DFT results

crystal; symmetry; case; theory; remark; calculated smallest valence-to-conduction band gap at the same k-point [eV]; observed
Sc2InN3; C2/m; -; GLLB-SC; -; 2.821; -
C6GeSi5; P3m1; -; HSE06@PBE; -; 3.486; -
wurtzite aluminum phosphide; -; -; GGA-PBE; -; 2.348; AlP (F-43m): smallest direct gap = 3.6 eV (298 K)
Sb2Ge3O9; -; sheet, +1.5% uniaxial strain in its plane, at right angles to a shortest lattice vector; GGA-PBEsol; -; 4.058; -
Hg2S4SeZn3; R3m; -; GGA-PBE; -; 0.749; -
B2InN3; P3m1; -3.6% uniaxial strain parallel to [0001]; GGA-PBE; -; 0.509; -
WTe2; -; sheet; HSE06@PBE; doubtful: the step to a band edge, which was taken from another method's bands, may not hold here; 1.603; -
GeSi6Sn; P-42m; at p = 1 GPa; PBE0@PBE; -; 1.237; -
HfZrS3Se; P3m1; +1.2% biaxial strain in the (0001) plane; GLLB-SC; -; 2.197; -
cubic lead hafnate; Pm-3m; starting from the Pm-3m structure; vdW-DF-cx; -; 2.427; PbHfO3 (perovskite, Pbam): band gap = 3.4 eV (optical measurement)
CsF3Hg; Pm-3m; at the lattice parameters of CsPbF3; HSE06+D3(BJ); -; 3.635; -
w-boron nitride; -; -0.8% uniaxial strain parallel to [11-20]; GGA-PBE; -; 8.241; BN (hexagonal (h-BN), P63/mmc): smallest direct gap = 6.45 eV (film, doped, 300 K, photocurrent excitation spectroscopy)
BIn4P5; Cm; (001) in-plane biaxial strain of +2%, no out-of-plane cell relaxation; LAK; -; 1.183; -
rhombohedral molybdenum disulfide; -; at p = 2 GPa; GW (G0W0@PBE); -; 2.333; -
Cd2S3Se2Zn3; R3m; +1.6% (0001) biaxial strain; WC; -; 1.388; -
AsNa; P2_12_12_1; at p = 2 GPa; PBE0@PBE; doubtful: the cell may not be fully relaxed; 1.836; -